Computed values

When Ga2Pb2S5 (Pbca) is calculated with r2SCAN, the volume per atom is 23.6 Å^3/atom.
In experiments on MnSeO4 (Pnma), the volume is 13.39 Å³/atom (diffraction). When manganese selenate (Pmn2_1) is calculated with r2SCAN+U, the volume per atom is 12.7 Å^3/atom.
We ran r2SCAN+rVV10 on AmAl2Br8 (P2/c) and found that its volume per atom is 31.9 Å^3/atom.
We ran r2SCAN on NaSbP2S6 (P2_1/c) and found that its volume per atom is 23.2 Å^3/atom.
Measurements on BaSb2S4 (P21/c) find a volume of 26.58 Å³/atom (diffraction). When BaSb2S4 (Cc) is calculated with r2SCAN+rVV10, the volume per atom is 27.6 Å^3/atom.
We ran r2SCAN on LiAg2ScF6 (P21/c) and found that its volume per atom is 12.4 Å^3/atom.
We ran r2SCAN on Mo3TiAs4 (Pm) and found that its volume per atom is 16.5 Å^3/atom.
When Ni2MnMo (I4/mmm) is calculated with r2SCAN, the volume per atom is 12.2 Å^3/atom.
We ran r2SCAN on ZnAu4Ba5 (P4/mmm) and found that its volume per atom is 32.1 Å^3/atom.
When WTiMgBa3O9 (P6_3mc) is calculated with r2SCAN, the volume per atom is 13.8 Å^3/atom.
When Rh3EuB2 (P6/mmm) is measured, the volume is 13.03 Å³/atom (diffraction). We ran r2SCAN on Rh3EuB2 (P6/mmm) and found that its volume per atom is 13.3 Å^3/atom.
When IrRhCoTi (Pmmm) is calculated with r2SCAN, the volume per atom is 13.4 Å^3/atom.
When barium hafnium sulfide (P4/mbm) is calculated with r2SCAN, the volume per atom is 24.7 Å^3/atom.
We ran r2SCAN on Pt5Sc (Cmmm) and found that its volume per atom is 15.6 Å^3/atom.
We ran r2SCAN on La8AgGa2 (C2/m) and found that its volume per atom is 31.4 Å^3/atom.
When TcPbO4I (C2/m) is calculated with r2SCAN+rVV10, the volume per atom is 22.5 Å^3/atom.
We ran r2SCAN+U+rVV10 on MnBrF (P21/m) and found that its volume per atom is 20.6 Å^3/atom.
We ran r2SCAN+rVV10 on GaCdIBr4 (C2/m) and found that its volume per atom is 40.0 Å^3/atom.
When Rh3Mn2Ti (P4/mmm) is calculated with r2SCAN, the volume per atom is 14.3 Å^3/atom.
When IrBa4I2Br (P2/m) is calculated with r2SCAN+rVV10, the volume per atom is 39.5 Å^3/atom.
We ran r2SCAN on Pt6Y2Si (C2/m) and found that its volume per atom is 17.7 Å^3/atom.
When Al3Ba2Ge (Pmm2) is calculated with r2SCAN, the volume per atom is 30.1 Å^3/atom.
We ran r2SCAN on Ni6Mo6C (Fd-3m) and found that its volume per atom is 12.2 Å^3/atom.
We ran r2SCAN on Sc4Pd2Ag (R-3m) and found that its volume per atom is 20.2 Å^3/atom.